Task: estimate the HSE06 result for ZnTiNb2O8 (C2/c).
Answer: theoretical band gap E_g 4.50 eV

Task: estimate the DD-r²SCANH with spin-orbit coupling result for BiK3As6Se12 (P-3, no. 147).
Answer: theoretical band gap E_g 2.07 eV

Task: estimate the PBE0 result for Al7Sc8CoF48 (R-3, no. 148).
Answer: theoretical band gap E_g 5.12 eV

Task: estimate the HSE06 result for InCuOS (C2/m, no. 12).
Answer: theoretical band gap E_g 0.00 eV

Q: What does HSE06 give for NbCaO4 (Imma, no. 74)?
A: The theoretical band gap E_g is 3.04 eV.

Q: What does HSE06 give for BiSb2 (P-3m1, no. 164)?
A: The theoretical band gap E_g is 0.00 eV.

Q: What does HSE06 give for SnZr8Ge7O32 (I-4, no. 82)?
A: The theoretical band gap E_g is 5.79 eV.

Task: estimate the r²SCANh result for ScBi3O6 (R-3, no. 148) (no spin).
Answer: theoretical band gap E_g 3.49 eV

Q: What does r²SCAN0 give for Sn8Sr7NaF48 (Fm-3m, no. 225)?
A: The theoretical band gap E_g is 0.00 eV.

Task: estimate the HSE06 result for Ba24Pt3Ti20GeO72 (P3m1).
Answer: theoretical band gap E_g 3.50 eV

Task: estimate the r²SCAN+rVV10 result for Lu (P63/mmc).
Answer: theoretical band gap E_g 0.00 eV
In experiments on it, the band gap is 0 eV (a metal, no gap).

Q: What does DD-r²SCANH with spin-orbit coupling give for ordered Mg0.125Cd0.875O (P3m1, no. 156)?
A: The theoretical band gap E_g is 1.76 eV.

Task: estimate the HSE06+D3 result for Al3AgAs2Te2 (P-4m2, no. 115).
Answer: theoretical band gap E_g 1.47 eV

Task: estimate the r²SCAN+D4 result for HoICl2 (C2/m, no. 12) (remark: 4f levels left out).
Answer: theoretical band gap E_g 3.91 eV

Q: What does HSE06 give for beta-zirconium nitride bromide?
A: The theoretical band gap E_g is 2.39 eV.

Task: estimate the G0W0 with spin-orbit coupling result for SnIn2CdP4 (I-42m, no. 121).
Answer: theoretical band gap E_g 1.23 eV

Task: estimate the DD-r²SCANH with spin-orbit coupling result for Hf3Cu2Tl2Se8 (C2/m, no. 12).
Answer: theoretical band gap E_g 1.29 eV

Task: estimate the r2SCAN result for Be7CuAg16Ge8S32 (I-4, no. 82).
Answer: theoretical band gap E_g 0.08 eV

Q: What does HSE06 give for TlTe2 (Cmcm, no. 63)?
A: The theoretical band gap E_g is 0.00 eV.

Task: estimate the HSE06 result for GaBaN (P4/nmm, no. 129).
Answer: theoretical band gap E_g 0.00 eV

Task: estimate the HSE06 result for příbramite (CuSbSe2) (Pnma).
Answer: theoretical band gap E_g 1.20 eV
In experiments on CuSbSe2 (Pnma), the band gap is 1.09 eV.

Q: What does PBE0 give for monoclinic zirconium dioxide?
A: The theoretical band gap E_g is 6.04 eV.
In the lab, it shows a band gap of 5.3 eV.

Q: What does HSE06 give for Sr24Hf5SnO36 (P-3)?
A: The theoretical band gap E_g is 5.24 eV.

Q: What does HSE06 give for AlLaCaO4 (I4mm, no. 107)?
A: The theoretical band gap E_g is 4.48 eV.